NaFe4Mo5O20 (P-1): calculated and measured properties

Volume. Calculations give 14.35 Å³/atom with r²SCAN+U. In the lab it is 14.16 Å³/atom (293 K, diffraction).